## RbNaZn2Bi2 (P-3m1)
PBEsol+D3 results
remark: doubtful: it relaxed to a cell whose proportions differ from the given one's by over 8%
energy of formation: -0.19 eV per atom

## AlSb (F-43m), +2% uniaxial strain along [110], other dimensions held
HSE06 results
calculated smallest direct gap: 2.022 eV
energy relative to the unstrained cell: 3.697 meV/atom
uniaxial stress, positive in tension: 2.024 GPa
measured: unstrained AlSb (zincblende, F-43m): smallest direct gap = 2.22 eV

## ZnTeO4 (P2/c), pressurized to 4 GPa
r2SCAN+D3(BJ)-ATM results
volume: 10.8 Å³ per atom

## zinc-blende CdS (F-43m), +2.4% uniaxial strain along [111]
HSE06 results
calculated band gap: 1.72 eV
measured: unstrained CdS (sphalerite, F-43m): band gap = 2.42 eV (298 K)

## AgP2 (P21/c), +2% biaxial strain parallel to (100)
PET-OMat-S (machine-learned potential) results
energy relative to the unstrained cell: 4.876 meV/atom
mean in-plane stress, positive in tension: 2.017 GPa

## MoAl3 (P63/mmc)
EAM (force field) results
remark: without LO-TO splitting
top optical phonon: 289 cm⁻¹

## Mg2Al2Se3Te2 (P-3m1)
HSE06+D3 results
calculated band gap: 2.65 eV

## CaY2Pt3 (P4/mmm)
GGA-PBEsol results
resistivity at 300 K: 8.4 μΩ cm

## Ti3Si5C8 (P3m1)
GGA-PBEsol results
remark: doubtful
static permittivity: 18.9

## Ti3Au (P4/mmm), fixed Ti3Cu cell
rMS-RPBEl results
density of states within about 0.2 eV of the Fermi level: 0.927 states/eV per atom
mean Fermi velocity: 2.139 10⁵ m/s

## CsGaSe2-mC16, fixed CsAlSe2 cell
HSE06 results
calculated smallest direct gap: 3.577 eV

## WIr (I41/amd)
r²SCAN results
resistivity at 300 K: 21.5 μΩ cm

## Sr2PdZn (R3m)
r²SCAN results
lowest optical phonon at the zone centre (negative if imaginary): 69.36 cm⁻¹

## Nb3Se2Te4 (P3m1), pressurized to 4 GPa
rVV10 results
density of states within about 0.2 eV of the Fermi level: 1.029 states/eV per atom

## WC-type ZrTe, uniaxial [11-20] strain of +1.5%, laterally clamped
HSE06 results
calculated band gap: 0.00 eV

## Al8In (I4/mmm)
PET-OMat-S (machine-learned potential) results
shear modulus (Hill average): 18.26 GPa
Young's modulus (Hill average): 50.05 GPa
elastic constant C11: 85.70 GPa
elastic constant C12: 56.90 GPa
elastic constant C13: 50.88 GPa
elastic constant C33: 90.12 GPa

## Li2HfWO6 (R-3)
GGA-PBEsol results
elastic Debye temperature: 520.6 K

## CsAgAu2Se2 (C2/m)
GGA-PBEsol results
transverse speed of sound in a polycrystal: 0.978 km/s
elastic Debye temperature: 103.5 K

## SrBi2Ga2O7 (R32)
GGA-PBEsol results
energy of formation: -1.78 eV per atom

## pyrite FeS2, pressurized to 5 GPa
PBEsol+U results
volume: 12.6 Å³ per atom
measured: FeS2 (Pa-3) at ambient pressure: volume = 13.25 Å³/atom (diffraction)

## Ca3CdO4 (Pmmm)
vdW-DF2 results
mean electron mass: 0.35 electron masses

## Ba2Ca3Bi2O2 (P-4m2)
HISS+SOC results
hole mass (harmonic mean over directions): 0.162 m_e
highest zone-centre vibration of the computed cell: 441.0 cm⁻¹

## ordered ZnS0.2Te0.8 (I-4)
SG4 results
volume: 25.9 Å³ per atom

## MgHg2Te3 (P3m1)
GAM results
lowest optical phonon at the zone centre (negative if imaginary): 19.64 cm⁻¹